[DFT (PBEsol)] magnesium orthosilicate (Fd-3m, cubic): modulus of rigidity (Hill average) = 119.1 GPa, Young's modulus (Voigt–Reuss–Hill average) = 294.0 GPa, elastic stiffness coefficient c11 = 327.5 GPa, elastic stiffness coefficient c12 = 113.0 GPa, elastic stiffness coefficient c44 = 127.7 GPa [experiment: shear modulus 119 GPa (γ, ringwoodite, spinel, single crystal, 298 K), C11 327 GPa (single crystal, Brillouin scattering), C12 112 GPa (single crystal, Brillouin scattering), C44 126 GPa (single crystal, Brillouin scattering); Mg2SiO4 (forsterite, Pnma): Young's modulus 201.39 GPa]
[PET-OMAD-S (machine-learned potential)] Cu1 In1 S1 Se1 (R3m, rhombohedral): modulus of rigidity (Hill average) = 18.20 GPa, Young's modulus (Voigt–Reuss–Hill average) = 49.45 GPa, elastic stiffness coefficient c11 = 100.0 GPa, elastic stiffness coefficient c12 = 47.81 GPa, elastic stiffness coefficient c13 = 32.15 GPa, elastic stiffness coefficient c33 = 100.8 GPa
[PET-OMat-S (machine-learned potential)] As1 Ni2 P1 (P-6m2, hexagonal): modulus of rigidity (Hill average) = 48.28 GPa, Young's modulus (Voigt–Reuss–Hill average) = 130.8 GPa, elastic stiffness coefficient c11 = 209.3 GPa, elastic stiffness coefficient c12 = 134.6 GPa, elastic stiffness coefficient c13 = 108.0 GPa, elastic stiffness coefficient c33 = 231.7 GPa
[SevenNet-l3i5 (machine-learned potential)] S3 Sb4 Te3 (C2/m, monoclinic): modulus of rigidity (Hill average) = 9.15 GPa, Young's modulus (Voigt–Reuss–Hill average) = 22.55 GPa, largest normal-mode wavenumber at the simulation cell's Brillouin-zone center = 249.0 cm-1
[DFT (PBE)] Mo1 O12 W3 (Im-3m, cubic): modulus of rigidity (Hill average) = 123.4 GPa, Young's modulus (Voigt–Reuss–Hill average) = 313.3 GPa, largest normal-mode wavenumber at the simulation cell's Brillouin-zone center = 991.6 cm-1, Poisson's ratio (Voigt–Reuss–Hill average) = 0.270, polycrystalline longitudinal sound velocity = 7.925 km s⁻¹, polycrystalline shear wave velocity = 4.449 km s⁻¹
[DFT (PBEsol)] Ge2N2O (Cmc21): modulus of rigidity (Hill average) = 59.88 GPa, Young's modulus (Voigt–Reuss–Hill average) = 143.1 GPa
[PET-MAD-S 1.6 (machine-learned potential)] Cd3 Mg3 S3 Se2 Te1 (P31m, trigonal): modulus of rigidity (Hill average) = 17.40 GPa, Young's modulus (Voigt–Reuss–Hill average) = 46.83 GPa, largest normal-mode wavenumber at the simulation cell's Brillouin-zone center = 335.1 cm-1, formation energy referenced to the P3m1 phases of MgCdSTe and MgCdSSe = -0.938 meV atom⁻¹
[MACE-MPA-0 (machine-learned potential)] Se3 Te1 Zn4 (P-43m, cubic): modulus of rigidity (Hill average) = 23.65 GPa, Young's modulus (Voigt–Reuss–Hill average) = 61.72 GPa, elastic stiffness coefficient c11 = 72.02 GPa, elastic stiffness coefficient c12 = 43.05 GPa, elastic stiffness coefficient c44 = 32.86 GPa, Poisson's ratio (Voigt–Reuss–Hill average) = 0.305
[SevenNet-0 (machine-learned potential)] Ge2 N8 Si1 Sn3 (Pm, monoclinic): modulus of rigidity (Hill average) = 43.67 GPa, Young's modulus (Voigt–Reuss–Hill average) = 118.3 GPa, Poisson's ratio (Voigt–Reuss–Hill average) = 0.355, theoretical Vickers hardness (H_v, empirical model) = 6.594 GPa
[PET-OMat-S (machine-learned potential)] HfZr3N4 (Pmmm): modulus of rigidity (Hill average) = 130.1 GPa, Young's modulus (Voigt–Reuss–Hill average) = 330.6 GPa, Poisson's ratio (Voigt–Reuss–Hill average) = 0.270
[PET-OMat-S (machine-learned potential)] As1 Cl2 K4 Na4 P1 (Pm, monoclinic): modulus of rigidity (Hill average) = 5.20 GPa, Young's modulus (Voigt–Reuss–Hill average) = 12.85 GPa, largest normal-mode wavenumber at the simulation cell's Brillouin-zone center = 220.0 cm-1, formation energy referenced to the Pmn21 phases of K2Na2PCl and K2Na2AsCl = 0.052 meV atom⁻¹, Poisson's ratio (Voigt–Reuss–Hill average) = 0.235, polycrystalline longitudinal sound velocity = 2.811 km s⁻¹
[PET-OMAD-S (machine-learned potential)] Al6 As3 Ga4 In2 P9 (P1, triclinic): modulus of rigidity (Hill average) = 38.09 GPa, Young's modulus (Voigt–Reuss–Hill average) = 97.51 GPa, largest normal-mode wavenumber at the simulation cell's Brillouin-zone center = 434.6 cm-1, formation energy referenced to the P1 phases of InGa2Al3As6 and InGa2Al3P6 = 3.352 meV atom⁻¹, Poisson's ratio (Voigt–Reuss–Hill average) = 0.280, theoretical Vickers hardness (H_v, empirical model) = 5.751 GPa
[optB88-vdW] monteponite (cadmium oxide): modulus of rigidity (Hill average) = 58.87 GPa, Young's modulus (Voigt–Reuss–Hill average) = 156.1 GPa, elastic stiffness coefficient c11 = 242.3 GPa, elastic stiffness coefficient c12 = 103.2 GPa, elastic stiffness coefficient c44 = 52.67 GPa, Poisson's ratio (Voigt–Reuss–Hill average) = 0.326
[PET-MAD-S 1.6+D3(BJ) (machine-learned potential)] Cl1 Re3 S4 (P-1, triclinic): modulus of rigidity (Hill average) = 20.71 GPa, Young's modulus (Voigt–Reuss–Hill average) = 51.29 GPa, Poisson's ratio (Voigt–Reuss–Hill average) = 0.238
[MACE-MPA-0 (machine-learned potential)] Co5 Nb3 Ni3 (Cm, monoclinic): modulus of rigidity (Hill average) = 97.96 GPa, Young's modulus (Voigt–Reuss–Hill average) = 256.1 GPa, largest normal-mode wavenumber at the simulation cell's Brillouin-zone center = 236.4 cm-1, formation energy referenced to the C2/m phases of Nb3Co8 and Nb3Ni8 = -0.976 meV atom⁻¹
[PET-MAD-S 1.6 (machine-learned potential)] K4Se5S (Cm): modulus of rigidity (Hill average) = 9.12 GPa, Young's modulus (Voigt–Reuss–Hill average) = 23.12 GPa, largest normal-mode wavenumber at the simulation cell's Brillouin-zone center = 340.0 cm-1, formation energy referenced to the Cmc21 phases of K2S3 and K2Se3 = 15.08 meV atom⁻¹, Poisson's ratio (Voigt–Reuss–Hill average) = 0.267, polycrystalline longitudinal sound velocity = 3.022 km s⁻¹
[MACE-MPA-0 (machine-learned potential)] zinc-blende indium phosphide: modulus of rigidity (Hill average) = 28.54 GPa, Young's modulus (Voigt–Reuss–Hill average) = 75.22 GPa, elastic stiffness coefficient c11 = 92.91 GPa, elastic stiffness coefficient c12 = 56.73 GPa, elastic stiffness coefficient c44 = 38.74 GPa, Poisson's ratio (Voigt–Reuss–Hill average) = 0.318 [experiment: shear modulus 34.3 GPa (isotropic average of measured elastic constants), Young's modulus 89 GPa, C11 101 GPa, C12 56.1 GPa (298 K), C44 45.6 GPa (zincblende, 300 K), Poisson's ratio 0.36]
[PET-OMat-S (machine-learned potential)] Co3PdGeSi3 (R3): modulus of rigidity (Hill average) = 71.71 GPa, Young's modulus (Voigt–Reuss–Hill average) = 190.1 GPa, elastic stiffness coefficient c11 = 276.6 GPa, elastic stiffness coefficient c12 = 132.9 GPa, elastic stiffness coefficient c13 = 129.0 GPa, elastic stiffness coefficient c33 = 297.4 GPa
[PET-OMAD-S (machine-learned potential)] Al4 As2 P1 Sb1 (Pm, monoclinic): modulus of rigidity (Hill average) = 34.54 GPa, Young's modulus (Voigt–Reuss–Hill average) = 88.13 GPa, largest normal-mode wavenumber at the simulation cell's Brillouin-zone center = 396.1 cm-1, formation energy referenced to the Pmm2 phases of Al4PAs3 and Al4PSb3 = 13.17 meV atom⁻¹, Poisson's ratio (Voigt–Reuss–Hill average) = 0.276, theoretical Vickers hardness (H_v, empirical model) = 5.216 GPa
[PET-OMat-S (machine-learned potential)] Mo1 O10 P2 W1 (P4mm, tetragonal): modulus of rigidity (Hill average) = 69.36 GPa, Young's modulus (Voigt–Reuss–Hill average) = 175.4 GPa, largest normal-mode wavenumber at the simulation cell's Brillouin-zone center = 1018 cm-1, formation energy referenced to the P4/n phases of MoPO5 and WPO5 = 18.21 meV atom⁻¹, Poisson's ratio (Voigt–Reuss–Hill average) = 0.265, polycrystalline longitudinal sound velocity = 6.633 km s⁻¹
[PET-OMAD-S (machine-learned potential)] Li3PS2Se2 (Fmm2): modulus of rigidity (Hill average) = 9.27 GPa, Young's modulus (Voigt–Reuss–Hill average) = 25.30 GPa
[PET-MAD-S 1.6 (machine-learned potential)] half-Heusler lithium zinc antimonide: modulus of rigidity (Hill average) = 30.36 GPa, Young's modulus (Voigt–Reuss–Hill average) = 73.88 GPa, elastic stiffness coefficient c11 = 73.70 GPa, elastic stiffness coefficient c12 = 28.34 GPa, elastic stiffness coefficient c44 = 36.90 GPa, Poisson's ratio (Voigt–Reuss–Hill average) = 0.217
[SevenNet-0 (machine-learned potential)] Be4TiV (F-43m): modulus of rigidity (Hill average) = 55.31 GPa, Young's modulus (Voigt–Reuss–Hill average) = 144.6 GPa, elastic stiffness coefficient c11 = 201.7 GPa, elastic stiffness coefficient c12 = 86.36 GPa, elastic stiffness coefficient c44 = 53.78 GPa
[SevenNet-l3i5 (machine-learned potential)] Ga2 In1 O6 Sc1 (R3, rhombohedral): modulus of rigidity (Hill average) = 65.99 GPa, Young's modulus (Voigt–Reuss–Hill average) = 174.1 GPa, elastic stiffness coefficient c11 = 291.0 GPa, elastic stiffness coefficient c12 = 148.1 GPa, elastic stiffness coefficient c13 = 94.84 GPa, elastic stiffness coefficient c33 = 218.2 GPa
[DFT (PBEsol)] Mg2Cd2SeTe3 (C2): modulus of rigidity (Hill average) = 13.20 GPa, Young's modulus (Voigt–Reuss–Hill average) = 35.74 GPa, Poisson's ratio (Voigt–Reuss–Hill average) = 0.354
[DFT-LDA] chalcopyrite magnesium silicon phosphide: modulus of rigidity (Hill average) = 35.64 GPa, Young's modulus (Voigt–Reuss–Hill average) = 92.79 GPa, elastic stiffness coefficient c11 = 126.3 GPa, elastic stiffness coefficient c12 = 53.30 GPa, elastic stiffness coefficient c13 = 66.23 GPa, elastic stiffness coefficient c33 = 86.39 GPa
[PET-OMat-S (machine-learned potential)] O4 P1 V1 (I-4, tetragonal): modulus of rigidity (Hill average) = 8.78 GPa, Young's modulus (Voigt–Reuss–Hill average) = 21.71 GPa, elastic stiffness coefficient c11 = 35.87 GPa, elastic stiffness coefficient c12 = -6.01 GPa, elastic stiffness coefficient c13 = 9.45 GPa, elastic stiffness coefficient c33 = 26.39 GPa
[PET-MAD-S 1.6 (machine-learned potential)] Ag1 Cu2 Pt1 (Pmm2, orthorhombic): modulus of rigidity (Hill average) = 44.86 GPa, Young's modulus (Voigt–Reuss–Hill average) = 121.7 GPa, Poisson's ratio (Voigt–Reuss–Hill average) = 0.356, polycrystalline longitudinal sound velocity = 3.978 km s⁻¹, polycrystalline shear wave velocity = 1.880 km s⁻¹, Debye temperature (elastic) = 260.9 K
[PET-OMat-S (machine-learned potential)] Al1 As3 Ga1 In2 P1 (Pmm2, orthorhombic): modulus of rigidity (Hill average) = 32.09 GPa, Young's modulus (Voigt–Reuss–Hill average) = 81.16 GPa, formation energy referenced to the Pmm2 phases of In2Ga2PAs3 and In2Al2PAs3 = 4.741 meV atom⁻¹, Poisson's ratio (Voigt–Reuss–Hill average) = 0.265, theoretical Vickers hardness (H_v, empirical model) = 4.845 GPa, polycrystalline longitudinal sound velocity = 4.619 km s⁻¹
[EAM (force field)] Co4Ag3Pd (R-3m): modulus of rigidity (Hill average) = 54.51 GPa, Young's modulus (Voigt–Reuss–Hill average) = 147.5 GPa, elastic stiffness coefficient c11 = 253.8 GPa, elastic stiffness coefficient c12 = 128.4 GPa, elastic stiffness coefficient c13 = 115.2 GPa, elastic stiffness coefficient c33 = 274.1 GPa
[DFT (PBEsol)] normal spinel magnesium orthostannate: modulus of rigidity (Hill average) = 66.70 GPa, Young's modulus (Voigt–Reuss–Hill average) = 174.5 GPa, elastic stiffness coefficient c11 = 202.6 GPa, elastic stiffness coefficient c12 = 126.5 GPa, elastic stiffness coefficient c44 = 97.05 GPa, Poisson's ratio (Voigt–Reuss–Hill average) = 0.308
[PET-MAD-S 1.6 (machine-learned potential)] Hg5 S4 Te1 (I-4m2, tetragonal): modulus of rigidity (Hill average) = 13.08 GPa, Young's modulus (Voigt–Reuss–Hill average) = 36.11 GPa, elastic stiffness coefficient c11 = 75.94 GPa, elastic stiffness coefficient c12 = 31.26 GPa, elastic stiffness coefficient c13 = 45.75 GPa, elastic stiffness coefficient c33 = 57.28 GPa